Computed values

[optPBE-vdW] TaNb₂Al in P4/mmm, no. 123, (110) surface plane, 4.8 Å thick film: density of states within about 0.2 eV of the Fermi level = 1.315 states/eV per atom
[r²SCAN] Ca₂Sc₂AlSe₆ in C2/m, no. 12: transverse speed of sound in a polycrystal = 2.909 km/s, elastic Debye temperature = 331.4 K
[LAK] Ga₄C₃ in C2/m, no. 12: calculated band gap = 0.81 eV
[r²SCAN] ScInMnSe₃ in Cmcm, no. 63, (110) surface plane, 7.4 Å thick film (remark: not the ground state): calculated band gap = 0.26 eV
[rVV10] Hf₂NbSnS₈ in P2/m, no. 10, freestanding sheet, 1 layer thick: work function = 5.70 eV
[MS2] LiScI₄ in C2/m, no. 12, freestanding sheet, N = 4 layers: ionization potential = 6.37 eV
[r²SCAN] Ba₂MgPtO₆ in Fm3̄m, no. 225, neutral vacancy on the O sublattice, vs. pure elements, 30 atoms/cell: formation energy = 1.81 eV
[HISS] BaCo₂F₆ in P3̄1m, no. 162, (112̄0) surface plane, 10.6 Å thick film: ionization potential = 7.88 eV
[N12-SX] strontium oxide in P6₃/mmc, no. 194, (101̄1) surface plane, 14.9 Å thick film: calculated smallest direct gap = 3.219 eV [experiment: bulk SrO (NaCl type, Fm-3m): smallest direct gap = 5.79 eV (single crystal, 2 K, direct gap at X point)]
[GGA-PBEsol] CaSn₃GeO₉ in C2, no. 5: energy of mixing from CaGe4O9 and CaSn4O9 in the C2 structure = 55.50 meV/atom
[rev-vdW-DF2] Ta2Se in P4/nmm: volume = 18.9 Å³ per atom [experiment: volume = 18.67 Å³/atom (diffraction)]
[MS0] ordered Cs₁.₅K₀.₅S in P4̄m2, no. 115, Ba dopant on a Cs site (site 2 of 3), substituted fraction x = 1/12 (remark: doubtful): net spin moment of the cell = 0.111 μB, largest spin moment on one atom = 0.002 μB
[optB88-vdW] Hf2TaIr in P4/mmm, Pt substituting for Ir, 1 in 8 (remark: doubtful: it includes the strain energy of another functional's geometry): substitution energy = -0.28 eV
[GGA-PBEsol] Cs₄Au₂AsBi in Amm2, no. 38, Ge dopant on a Bi site, substituted fraction x = 1/4: calculated gap between filled and empty levels = 0.148 eV
[HSE] cadmium tin phosphide chalcopyrite, As dopant on a Sn site, substituted fraction x = 1/8: calculated widest gap near the Fermi level = 0.657 eV, calculated gap between filled and empty levels = 0.000 eV [experiment: undoped CdSnP2 (I-42d): band gap = 1.14 eV]
[HSE] In₄GaAlSb₆ in P3m1, no. 156, Sn dopant on an In site (site 2 of 4), 6.25% Sn doping: calculated gap between filled and empty levels = 0.000 eV
[GGA-PBEsol] Pd₄Zn₂GaSn in P4/mmm, no. 123, neutral vacancy on the Zn sublattice (14-fold site), 32 atoms per supercell: density of states within about 0.4 eV of the Fermi level = 0.390 states/eV per atom
[GGA-PBEsol] MgCrF₆ in P312, no. 149, (112̄0) surface plane, 4.8 Å thick film: surface energy = 0.29 J/m²
[BLYP+D3] BaSr₃Sb₂O in I4mm, no. 107: mean electron effective mass = 0.20 electron masses
[HSE] LuO2 in C2/m, (010) surface, 3.6 Å film: calculated band gap = 3.98 eV
[HSE] CuInSn in R3̄m, no. 166: density of states within about 0.2 eV of the Fermi level = 0.322 states/eV per atom
[r²SCAN] Rb2MgCrH6 in P-3m1: elastic constant C33 = 105.9 GPa, elastic constant C44 = 5.84 GPa, Poisson's ratio (Hill average) = 0.252, longitudinal speed of sound in a polycrystal = 3.754 km/s, transverse speed of sound in a polycrystal = 2.163 km/s, elastic Debye temperature = 284.0 K
[HSE] Y₂ScAu₂ in P4/mbm, no. 127, neutral vacancy on the Sc sublattice, vs. pure elements, 30 atoms/cell (remark: doubtful: it includes the strain energy of another functional's geometry): formation energy = 1.12 eV
[MS-B86bl] Ca3PtZn8 in R-3m, neutral Ca vacancy (16-fold site), 48-atom cell, from the pure elements (remark: doubtful: it includes the strain energy of another functional's geometry): formation energy = 1.69 eV
[r2SCAN+SOC] Au₄In₄Sn₃Sb in P1, no. 1, neutral vacancy on the Au sublattice (next to 5 In and 3 Sn), 36 atoms per supercell: density of states within about 0.4 eV of the Fermi level = 0.376 states/eV per atom
[vdW-DF-cx] ordered PbSnSe₀.₅Te₁.₅ in P1, no. 1: calculated gap between filled and empty levels = 0.188 eV
[PET-OMat-S (machine-learned potential)] Y₆RuRh₅ in Cmmm, no. 65: volume = 20.1 Å³ per atom
[HSE] SRO in Imma, no. 74: net magnetic moment = 0.40 μB per atom [experiment: SrRuO3 (orthorhombic perovskite, Pnma): saturation moment per atom = 0.28 μB]
[HSE] Sc₃HfCu₂ in P4/mmm, no. 123: density of states within about 0.4 eV of the Fermi level = 0.711 states/eV per atom
[HSE] InGaNAs in Pmc2₁, no. 26: calculated band gap = 0.38 eV
[PET-OMat-S (machine-learned potential)] ordered Sb₂S₀.₅Se₀.₅Te₂, neutral vacancy on the Sb sublattice (site 4 of 4) in a sheet, vs. pure elements, 20 atoms/cell: formation energy = 1.21 eV
[HSE] Ba₂H₃I in P3̄m1, no. 164, (112̄0) surface plane, 4.4 Å thick film: surface energy = 0.33 J/m²